Crystal; Space group; System; observed; Functional; Remark; Result
ZrNb3C4; Pmmm; -; -; MS2; doubtful: it includes the strain energy of another functional's geometry; formation energy -0.7 eV per atom
AlB2-type magnesium diboride; P6/mmm, No. 191; -; -; DFT-r2SCAN; -; "resistivity times mean free path, ρλ (in the basal plane) 8.599 10⁻¹⁶ Ω m²; resistivity times mean free path, ρλ (along c) 11.09 10⁻¹⁶ Ω m²"
CaNi₂P₂; I4/mmm, No. 139; -; -; DFT-r2SCAN; -; formation energy -0.9 eV per atom
ScGaN₂; R3̄m, No. 166; -; -; DFT-PBEsol; -; "lattice constant a 3.105 Å; lattice constant c 14.75 Å; density 5.771 g/cm³; mean distance to the nearest neighbour 2.162 Å; shortest distance from Sc to its first shell of neighbours 2.199 Å; longest distance from Sc to its first shell of neighbours 2.199 Å"
cassiterite (tin(IV) oxide); -; Pnnm starting model; -; DFT (LDA); doubtful: it includes the strain energy of another functional's geometry; energy relative to the rutile structure 0.01 meV/atom
CuGeP2; I-42d; -; -; DFT-PBE; -; density of states within about 0.2 eV of the Fermi level 0.489 states/eV per atom
beryllium telluride; F4̄3m, No. 216; -; density 5.09 g/cm³ (zincblende, calculated density), a = 5.617 Å; DFT-PBEsol; -; "density 5.153 g/cm³; mean distance to the nearest neighbour 2.427 Å; lattice constant a 5.605 Å; mean distance from the Te site to its 4 nearest neighbours 2.427 Å"
hafnium(IV) silicate; I4₁/amd, No. 141; -; Young's modulus 297 GPa (powder, nanoindentation); PET-OMAD-S (machine-learned potential); -; "shear modulus (Hill average) 107.6 GPa; Young's modulus (Hill average) 278.0 GPa; elastic constant C11 418.2 GPa; elastic constant C12 63.46 GPa; elastic constant C13 147.3 GPa; elastic constant C33 471.9 GPa"